Calculated properties

Calculations on MnSbF$_{9}$ [#147] with HSE06 yield a calculated band gap of 4.85 eV. Calculations on SrCaBe2O4 [P21] with r²SCAN+rVV10 yield a calculated minimum direct energy gap of 5.36 eV. With r²SCAN+rVV10, we obtain for MgZn$_{2}$TeSe$_{2}$ [#36] a magnetic moment of 0.00 μ_B/atom. Calculations on CdSb$_{2}$O$_{4}$ [#135] with a calculation of effective masses (r²SCAN on HSE06's structure, without spin-orbit coupling) yield a vertical energy spacing from the valence band edge to the next band below of 0.16 eV. With PBEsol ΔSCF, scaled to measurement, we obtain for CsBaCaH3S [P4/nmm] an est. first 4f-to-5d transition energy of Ce(III) in absorption of 2.09 eV. Calculations on the (10-12) Mo$_{3}$B$_{2}$S$_{9}$ surface [#189] with r²SCAN+rVV10 yield a surface energy γ of 1.25 J/m2. With HSE06, we obtain for PbCuO$_{2}$ [#74] an average volume per atom of 14.3 Å³ per atom. Calculations on Ba$_{2}$Ti$_{5}$HO$_{9}$ [#123] with r2SCAN yield an average volume per atom of 11.6 Å³ per atom. With r2SCAN, we obtain for Ni$_{10}$O$_{9}$ [#166] a D$_{calc}$ of 6.94 g/cc, a decomposition energy ΔE$_{d}$ (compound minus competing phases) of 49 meV per atom and a cohesion energy of 4.85 eV atom⁻¹. With r2SCAN, we obtain for the (10-12) TiW$_{4}$C$_{5}$ surface [#194] a work function φ of 4.37 eV. Calculations on LiIn2Ga2As3Se2 [I-4m2] with r²SCAN+rVV10 yield a D$_{calc}$ of 5.07 g/cc, a decomposition energy ΔE$_{d}$ (compound minus competing phases) of 16 meV per atom and a cohesion energy of 3.40 eV atom⁻¹. Calculations on RbTh$_{2}$P$_{3}$ [#164] with the study of doping limits (r²SCAN, against HSE06's band edges) yield a p-type doping limit above the VBM of 0.40 eV and an E$_{C}$ − E$_{F}$ at the n-type doping limit of -0.59 eV. With r2SCAN, we obtain for D0c Pt$_{3}$Al a modulus of rigidity of 75 GPa and a Young's modulus E of 205 GPa. With r²SCAN, against HSE06's band edges, we obtain for interstitial Cl in MgHfO3 [R-3] an acceptor ionisation energy (E$_{A}$ − E$_{V}$) of 2.82 eV. Calculations on Ga$_{2}$Te$_{3}$ [#9] with a search for surface states (r²SCAN) yield a calculated portion of the bandgap spanned by surface states of 0.19 eV, a calculated extension of filled surface states into the gap from the valence band edge of 0.00 eV and a calculated extension of empty surface states into the gap from the conduction band edge of 0.19 eV. With r²SCAN+rVV10, we obtain for Ca$_{15}$Mg$_{6}$Sb$_{4}$As$_{2}$S$_{12}$ [#12] a magnetic moment of 0.00 μ_B/atom.